Calculated properties

compound	symmetry	system	theory	remark	result	measured
BaSnF6 (barium hexafluorostannate)	Fm-3m, no. 225	-	HSE06 hybrid DFT	-	theoretical band gap 8.16 eV	-
Al2SnSe	I-42d, no. 122	-	DFT (PBEsol)	-	volume 26.7 Å³ per atom	-
In3GaAl2N6	P3m1, no. 156	-	PET-MAD-S 1.6+D3(BJ) (machine-learned potential)	-	shear modulus (Hill average) 78.64 GPa; Young's modulus (Hill average) 204.5 GPa; elastic constant C11 278.8 GPa; elastic constant C12 118.2 GPa; elastic constant C13 100.3 GPa; elastic constant C33 343.6 GPa	-
Ge2Y2S5	P-3m1, no. 164	on the lattice of Ge2Bi2S5	DFT-LDA	-	theoretical smallest direct gap 0.781 eV	-
W3S5Se	P3m1, no. 156	-	HSE06+D3(BJ)	-	volume 17.1 Å³ per atom	-
In5AsSb4	R3m	-	DFT (PBEsol)	-	formation energy -0.08 eV per atom	-
ordered Al0.5In0.5Zr2C	P-6m2, no. 187	-	DFT (PBEsol)	-	volume 17.5 Å³ per atom	-
BeCu2SnTe4	I-4	-	optB86b-vdW	-	volume 27.2 Å³ per atom	-
In2Al2PSb3	R3m	-	MN12-SX	-	theoretical band gap 0.00 eV	-
ScTi2B6	P6/mmm, no. 191	on the lattice of ScV2B6	DFT (PBEsol)	-	resistivity from phonons at 300 K (in the basal plane) 4.434 μΩ cm; resistivity from phonons at 300 K (along c) 5.778 μΩ cm; electron-phonon coupling constant λ 0.177; electrons' mean free path at 300 K 27.74 nm	-
SnSi6C	P3m1, no. 156	-	PET-MAD-S 1.6 (machine-learned potential)	without LO-TO splitting	highest zone-center phonon 631 cm⁻¹	-
ordered In0.25Al0.75P	Amm2, no. 38	-	DFT (PBEsol)	-	volume 21.6 Å³ per atom	-
rock-salt barium monoxide	-	at 0.5 GPa	HSE06 hybrid DFT	-	theoretical smallest direct gap 3.255 eV	BaO (NaCl type, Fm-3m) at ambient pressure: smallest direct gap 3.98 eV (single crystal, 2 K, direct gap at X point)
MgRh5	R32, no. 155	-2.4% biaxial strain in the (0001) plane	r2SCAN meta-GGA	-	strain normal to the (0001) plane 1.914 %	-
WSnS2Te2	C2	-	B3LYP	-	theoretical smallest direct gap 2.231 eV	-
Sc2InTe	R3m, no. 160	-	HSE06 hybrid DFT	-	density of states within about 0.2 eV of the Fermi level 0.562 states/eV per atom	-
TiGe2 (titanium digermanide)	P6222, no. 180	-	r2SCAN meta-GGA	-	lattice constant a 4.913 Å; lattice constant c 6.793 Å; density 6.775 g/cm³; mean distance to the nearest neighbour 2.670 Å	TiGe2 (TiSi2 type, Fddd): density 6.69 g/cm³ (X-ray)
Y4RuZn3	P4/mmm, no. 123	-	PET-OMat-S (machine-learned potential)	-	formation energy -0.38 eV per atom	-
HfTiMnNi	P4mm, no. 99	on the lattice of HfTiMnRh	DFT (PBEsol)	-	lowest optical phonon at the zone centre (negative if imaginary) 102.9 cm⁻¹	-
ordered Ba0.5Ca0.5S	R-3m, no. 166	-	DD-r2SCANH	-	theoretical band gap 3.79 eV	-
In2Ga4PSb5	P3m1, no. 156	-	HSE06 hybrid DFT	-	theoretical smallest direct gap 0.225 eV	-
CrAu4	C2/m, no. 12	-	vdW-DF-C09	-	density of states within about 0.4 eV of the Fermi level 0.443 states/eV per atom; largest spin moment on one atom 3.521 μB	CrAu4 (Au4X structure, I4/m): ordered moment 3.2 μB (for Cr, literature magnetic measurement)
Cu3Sn2S2	R-3m	on the lattice of Pd3Sn2S2	HSE06 hybrid DFT	-	theoretical band gap 0.00 eV	-
spinel CdAl2O4	Fd-3m	-	DFT (PBEsol)	-	static dielectric constant 9.6	-